Measurements on Ba3Sn5 (Cmcm) find a volume of 34.51 Å³/atom (diffraction). Within r2SCAN meta-GGA, Ba3Sn5 (#63) is found to have a volume of 35.6 Å³/atom.
Tl4Pm3ErS8 (#166) was studied in r2SCAN+rVV10, where its volume equals 26.7 Å³/atom.